Calculated properties

RhThSb (space group P6_3mc)
functional: r²SCAN
mean atomic volume: 23.8 Å³/atom

NbLuN2 (space group P6_3/mmc)
functional: r²SCAN
mean atomic volume: 11.7 Å³/atom

ThMgS3 (space group Cmcm)
functional: HSE
mean atomic volume: 21.2 Å³/atom

BTO (BaTiO3) (space group Pnma)
functional: r²SCAN
mean atomic volume: 13.0 Å³/atom
measured: BaTiO3 (R3m): volume = 12.83 Å³/atom (diffraction)

stannous sulfate (SnSO4) (space group Pnma)
functional: r²SCAN
mean atomic volume: 14.9 Å³/atom
measured: volume = 13.87 Å³/atom (diffraction)

MgSc2S4 (space group P-3m1)
functional: r²SCAN
mean atomic volume: 22.3 Å³/atom
measured: MgSc2S4 (Fd-3m): volume = 21.43 Å³/atom (diffraction)

GaCsSeBr2 (space group P-1)
functional: r²SCAN
mean atomic volume: 37.9 Å³/atom

half-Heusler IrTaGe
functional: r²SCAN
mean atomic volume: 17.9 Å³/atom

WRbCl6 (space group R-3)
functional: r²SCAN+rVV10
mean atomic volume: 26.2 Å³/atom

Al2Pt5Y (space group I4/mmm)
functional: r²SCAN
mean atomic volume: 15.8 Å³/atom

WSrBa2O6 (space group R-3)
functional: r²SCAN+rVV10
mean atomic volume: 15.7 Å³/atom

PdCsPSe4 (space group I4/mcm)
functional: r²SCAN+rVV10
mean atomic volume: 35.2 Å³/atom

Hf3ScB2N3 (space group P3m1)
functional: r²SCAN
mean atomic volume: 11.0 Å³/atom

ScNaAs2O7 (space group C2), without spin polarization
functional: r²SCAN
mean atomic volume: 13.1 Å³/atom

Li2ZrC3N6 (space group R-3c)
functional: r²SCAN
mean atomic volume: 11.6 Å³/atom

Ga6Sr (space group Cmmm)
functional: r²SCAN
mean atomic volume: 20.6 Å³/atom

germanium telluride (GeTe) (space group R-3m)
functional: r²SCAN+rVV10
mean atomic volume: 28.5 Å³/atom
measured: GeTe (Fm-3m): volume = 27.16 Å³/atom (diffraction)

Ca2BaP2 (space group P-3m1)
functional: r²SCAN
mean atomic volume: 30.9 Å³/atom

Au2O7Se2 (space group Pba2)
functional: r²SCAN
mean atomic volume: 14.5 Å³/atom
measured: volume = 14.18 Å³/atom (diffraction)

Cd3IBr5 (space group P31m)
functional: HSE06+D3
mean atomic volume: 29.2 Å³/atom

Ca3LaPd4 (space group Im-3m)
functional: r²SCAN
mean atomic volume: 22.3 Å³/atom

LiHgBi (space group F-43m)
functional: r²SCAN
mean atomic volume: 26.4 Å³/atom

Sn2CaF6 (space group P-1)
functional: r²SCAN+rVV10
mean atomic volume: 16.0 Å³/atom
measured: volume = 16.73 Å³/atom (diffraction)

Hf2MgCaN4 (space group R-3m)
functional: r²SCAN
mean atomic volume: 12.1 Å³/atom

Ni2NdAs2 (space group I4/mmm), without spin polarization
functional: r²SCAN
mean atomic volume: 16.6 Å³/atom
measured: Ni2NdAs2 (P4/nmm): volume = 16.15 Å³/atom (diffraction)

Ti2HfS6 (space group R-3)
functional: r²SCAN
mean atomic volume: 21.3 Å³/atom

Ga2Pd2Sr (space group I4/mmm)
functional: r²SCAN
mean atomic volume: 20.1 Å³/atom

Zn2BaLi6 (space group P-3m1)
functional: r²SCAN
mean atomic volume: 22.6 Å³/atom

KHCl2 (space group R-3m)
functional: r²SCAN+rVV10
mean atomic volume: 29.8 Å³/atom

Pb2GeS4 (space group Ibam)
functional: r²SCAN
mean atomic volume: 30.4 Å³/atom
measured: Pb2GeS4 (P21/c): volume = 25.22 Å³/atom (diffraction)

Ta2Hf (space group P-3m1)
functional: r²SCAN
mean atomic volume: 19.3 Å³/atom

RbGaBr3 (space group R-3)
functional: r²SCAN+rVV10
mean atomic volume: 37.2 Å³/atom